Calculated properties

formula  symmetry  system  experiment  functional  remark  result
Mg8CdMo15O32  Cm  -  -  r2SCAN+U  -  incompressibility 153 GPa
(01-15)-oriented Cd2Ca2As2Se surface  R-3m, no. 166  -  -  r2SCAN+rVV10  -  surface formation energy 0.59 J/m2
ZnSrAsF  P4/nmm, no. 129  -  -  HSE  -  calculated min. direct gap 1.49 eV; bandgap calculated with spin–orbit coupling (SOC) 1.39 eV
V12Li5O30  Amm2, no. 38  -  -  r²SCAN  -  mass density 3.13 g/cm^3; signed distance to the hull of all other phases (positive above) 36 meV per atom; cohesive energy of the solid 5.71 eV atom⁻¹
Ti3AgTe6  P-31m, no. 162  -  -  r²SCAN  the magnetic order is undecided  net magnetization 0.10 μB/atom
BiMg2AlO6  R3  ion: Cu, by: interstitial, directions: 1  -  HSE06 (on a learned potential's structures, which DFT didn't relax again where its forces were small, with any size correction from that potential's own relaxations, and in HSE06's lattice)  here with no correction for the supercell's size  lowest barrier to long-range interstitial Cu migration with the HSE06 hybrid functional 0.96 eV
tungstic oxide  R3, no. 146  -  WO3 (monoclinic, P21/c): formation enthalpy -842.7 kJ/mol (298 K)  r²SCAN  -  formation energy per atom -2.28 eV atom⁻¹
Ba5Ru8O28  C2/m, no. 12  -  -  r²SCAN  -  net magnetization 0.05 μB/atom
rubidium beryllium fluoroborate  R32, no. 155  -  volume 12.53 Å³/atom (293 K, diffraction)  r²SCAN  -  atomic volume 12.5 Å3/atom
(110)-oriented Sc8SbO32As7 surface  I-42m, no. 121  -  -  r²SCAN  -  surface formation energy 0.68 J/m2
(0001)-oriented AgMg3 surface  P6_3/mmc, no. 194  -  -  learned potential, on a structure that it relaxed and DFT didn't  -  E_ads(Cl) from an ML potential on its own relaxed geometry without DFT relaxation -2.08 eV; OH adsorption energy E_ads by machine-learned force field (MLFF-optimised geometry, not re-optimised with DFT) -1.98 eV; MLIP-predicted ΔE_Cl* − ΔE_OH* on a structure relaxed with the MLIP only -0.09 eV
TaPd8Cu6  P-31m  -  -  r²SCAN  -  formation energy per atom -0.09 eV atom⁻¹
Ga8In3GdF36  P-3, no. 147  -  -  HSE  -  calculated band gap Eg 7.24 eV
IrSiTe  P2_1/c, no. 14  -  -  r2SCAN+rVV10  -  formation energy per atom -0.38 eV atom⁻¹
SnCdF4  C2/c, no. 15  -  -  GGA-PBEsol  -  net magnetization 0.00 μB/atom
(312)-oriented titanium diantimonide surface  I4/mcm, no. 140  -  -  r²SCAN  -  surface formation energy 0.91 J/m2
Mg6Ca2BaN6  P-31m, no. 162  -  -  r²SCAN  -  net magnetization 0.00 μB/atom
VCrAg2Se4  Cm, no. 8  -  -  r2SCAN+rVV10  the magnetic order is undecided  maximum local magnetic moment 2.90 μ_B; magnetization 0.35 T; ferromagnetic stabilization energy relative to the lowest competing magnetic order 0.5 meV per magnetic atom
Pd15CaNa4  P4/mmm, no. 123  -  -  BEEF-vdW  -  formation energy per atom -0.15 eV atom⁻¹
GaBeBr3  P2_1/c, no. 14  neutral vacant Ga site, Ga-rich  -  r²SCAN  -  E_f 0.78 eV
VO(HCO2)2  P42_12, no. 90  -  -  r2SCAN+U+rVV10  -  atomic volume 12.5 Å3/atom
mercuric telluride  Pmmn, no. 59  -  HgTe (cubic, F-43m): formation enthalpy -32.2 kJ/mol (298 K)  r2SCAN+rVV10  -  formation energy per atom -0.14 eV atom⁻¹
BeLu2O4  Pnma, no. 62  -  -  r²SCAN  -  atomic volume 12.3 Å3/atom
ordered Hf0.5Ti0.5O2  I4_1/amd, no. 141  -  Hf0.5Ti0.5O2 (orthorhombic, Pbcn): optical gap 3.42 eV (nanostructure, nanocrystalline sputtered film, allowed indirect transition, optical transmission)  DD-r2SCANH with spin-orbit coupling  -  calculated band gap Eg 6.10 eV
RuTiTe  F-43m, no. 216  -  -  r²SCAN  -  mass density 8.08 g/cm^3; signed distance to the hull of all other phases (positive above) 40 meV per atom; cohesive energy of the solid 5.10 eV atom⁻¹
SiAs2O5  Cmc2_1, no. 36  -  -  HSEsol  -  calculated min. direct gap 5.41 eV; bandgap calculated with spin–orbit coupling (SOC) 5.16 eV; mass density 3.23 g/cm^3; signed distance to the hull of all other phases (positive above) 38 meV per atom
Pt6IrNi3B  Cmcm, no. 63  -  -  r²SCAN  -  net magnetization 0.43 μB/atom
(01-11)-oriented SiP2O7NH3 surface  P3, no. 143  -  -  r2SCAN+rVV10  -  surface formation energy 0.86 J/m2
CsY10O10  I4/mmm  -  -  r2SCAN+rVV10  -  modulus of rigidity 21 GPa; modulus of elasticity in tension 55 GPa
Be7CdGe8N16  P1, no. 1  -  -  r2SCANh  -  net magnetization 0.00 μB/atom
TlCa4Ti2Ta3O16  P21/c  -  -  r²SCAN  -  ⟨γ⟩_Wulff 0.43 J/m2; fractional area of the dominant set of symmetry-equivalent faces on the Wulff polyhedron 75 %; flatness of the Wulff construction 5.62; equilibrium morphology sphericity 0.56; 5 nm particle formation energy -3.120 eV atom⁻¹
SnHf4PbN3  R3m, no. 160  -  -  r²SCAN  -  modulus of rigidity 31 GPa; modulus of elasticity in tension 82 GPa